r2SCAN run on BaZrN2 [P4/nmm, No. 129] finished: mean αL (100 K) = 5.0 ppm/K, mean αL (200 K) = 6.9 ppm/K, mean αL (300 K) = 7.8 ppm/K, mean αL (400 K) = 8.3 ppm/K, mean αL (500 K) = 8.6 ppm/K, mean αL (700 K) = 8.8 ppm/K
r2SCAN run on full-Heusler Ni2HfSn [Fm-3m] finished: mean αL (1000 K) = 14.0 ppm/K, mean αL (1300 K) = 14.1 ppm/K
r2SCAN run on TiW7 [Im-3m, No. 229] finished: mean αL (100 K) = 3.0 ppm/K, mean αL (200 K) = 4.3 ppm/K, mean αL (300 K) = 4.7 ppm/K, mean αL (400 K) = 4.8 ppm/K, mean αL (500 K) = 4.9 ppm/K, mean αL (700 K) = 5.0 ppm/K
r2SCAN run on eta-Ti3Cu3O finished: mean αL (1000 K) = 10.0 ppm/K, mean αL (1300 K) = 9.8 ppm/K
r2SCAN+U run on Th2S3-type titanium(III) oxide finished: mean αL (1000 K) = 12.2 ppm/K
r2SCAN run on gadolinium scandate [Pnma, No. 62] finished: mean αL (100 K) = 3.1 ppm/K, mean αL (200 K) = 6.1 ppm/K, mean αL (300 K) = 7.6 ppm/K, mean αL (400 K) = 8.3 ppm/K, mean αL (500 K) = 8.7 ppm/K, mean αL (700 K) = 9.0 ppm/K; vs experiment: linear thermal expansion coefficient = 10.9 10⁻⁶/K (orthorhombic perovskite, single crystal)
r2SCAN run on SrSiO3 [P-1] finished: mean αL (1000 K) = 9.9 ppm/K
r2SCAN run on tetragonal molybdenum monoboride finished: mean αL (100 K) = 2.1 ppm/K, mean αL (200 K) = 4.3 ppm/K, mean αL (300 K) = 5.5 ppm/K, mean αL (400 K) = 6.2 ppm/K, mean αL (500 K) = 6.6 ppm/K, mean αL (700 K) = 7.0 ppm/K
r2SCAN run on vanadium monosulfide [Cmcm, No. 63] finished: mean αL (1000 K) = 11.4 ppm/K, mean αL (1300 K) = 11.5 ppm/K
r2SCAN run on In7GaO12 [C2/c, No. 15] finished: mean αL (100 K) = 2.4 ppm/K, mean αL (200 K) = 5.5 ppm/K, mean αL (300 K) = 7.0 ppm/K, mean αL (400 K) = 7.8 ppm/K, mean αL (500 K) = 8.2 ppm/K, mean αL (700 K) = 8.6 ppm/K
r2SCAN run on boron [Pnnm, No. 58] finished: mean αL (200 K) = 2.6 ppm/K, mean αL (300 K) = 4.6 ppm/K, mean αL (400 K) = 6.0 ppm/K, mean αL (500 K) = 7.0 ppm/K, mean αL (700 K) = 8.0 ppm/K, mean αL (1000 K) = 8.7 ppm/K; vs experiment: B (phase not stated): linear thermal expansion coefficient = 5 10⁻⁶/K (273 to 373 K)
r2SCAN run on SrCu2O3 [Cmmm] finished: mean αL (100 K) = 5.8 ppm/K, mean αL (200 K) = 9.9 ppm/K, mean αL (300 K) = 11.5 ppm/K, mean αL (400 K) = 12.3 ppm/K, mean αL (500 K) = 12.7 ppm/K, mean αL (700 K) = 13.0 ppm/K
r2SCAN run on InGa7N8 [Cm] finished: mean αL (1300 K) = 6.2 ppm/K
r2SCAN run on chalcopyrite copper gallium diselenide [I-42d, No. 122] finished: mean αL (1000 K) = 10.5 ppm/K, mean αL (1300 K) = 10.5 ppm/K
r2SCAN run on V2B3 [Cmcm, No. 63] finished: mean αL (100 K) = 1.3 ppm/K, mean αL (200 K) = 3.9 ppm/K, mean αL (300 K) = 5.6 ppm/K, mean αL (400 K) = 6.6 ppm/K, mean αL (500 K) = 7.2 ppm/K, mean αL (700 K) = 7.9 ppm/K
r2SCAN+rVV10 run on Ga4BiAs3 [Amm2, No. 38] finished: mean αL (1000 K) = 7.3 ppm/K, mean αL (1300 K) = 7.4 ppm/K
r2SCAN run on cotunnite hafnium oxide finished: mean αL (100 K) = 4.1 ppm/K, mean αL (200 K) = 6.9 ppm/K, mean αL (300 K) = 8.4 ppm/K, mean αL (400 K) = 9.1 ppm/K, mean αL (500 K) = 9.5 ppm/K, mean αL (700 K) = 9.9 ppm/K; vs experiment: HfO2 (P21/c): linear thermal expansion coefficient = 5.27 10⁻⁶/K (295 K, compiled room-temperature measurements)
r2SCAN run on SnGe7 [P-43m, No. 215] finished: mean αL (100 K) = 3.4 ppm/K, mean αL (200 K) = 6.2 ppm/K, mean αL (300 K) = 7.0 ppm/K, mean αL (400 K) = 7.3 ppm/K, mean αL (500 K) = 7.5 ppm/K, mean αL (700 K) = 7.7 ppm/K
r2SCAN+rVV10 run on Ta2Se [P4/nmm, No. 129] finished: mean αL (100 K) = 7.8 ppm/K, mean αL (200 K) = 10.1 ppm/K, mean αL (300 K) = 10.8 ppm/K, mean αL (400 K) = 11.1 ppm/K, mean αL (500 K) = 11.3 ppm/K, mean αL (700 K) = 11.6 ppm/K
r2SCAN+rVV10 run on 2H-molybdenum diselenide [P6_3/mmc, No. 194] finished: mean αL (1000 K) = 7.6 ppm/K, mean αL (1300 K) = 7.6 ppm/K
r2SCAN run on MgZn3O4 [Cm, No. 8] finished: mean αL (1300 K) = 6.7 ppm/K
r2SCAN run on tetragonal Zr2Cu finished: mean αL (100 K) = 6.5 ppm/K, mean αL (200 K) = 8.3 ppm/K, mean αL (300 K) = 8.8 ppm/K, mean αL (400 K) = 9.0 ppm/K, mean αL (500 K) = 9.1 ppm/K, mean αL (700 K) = 9.2 ppm/K
r2SCAN run on Bi2Si3O9 [P6_3/m, No. 176] finished: mean αL (1300 K) = 7.5 ppm/K
r2SCAN run on alpha-Ga2O3 [R-3c] finished: mean αL (100 K) = 2.3 ppm/K, mean αL (200 K) = 5.3 ppm/K, mean αL (300 K) = 7.0 ppm/K, mean αL (400 K) = 7.9 ppm/K, mean αL (500 K) = 8.4 ppm/K, mean αL (700 K) = 8.9 ppm/K; vs experiment: linear thermal expansion coefficient = 11 10⁻⁶/K (α (corundum), powder, along c)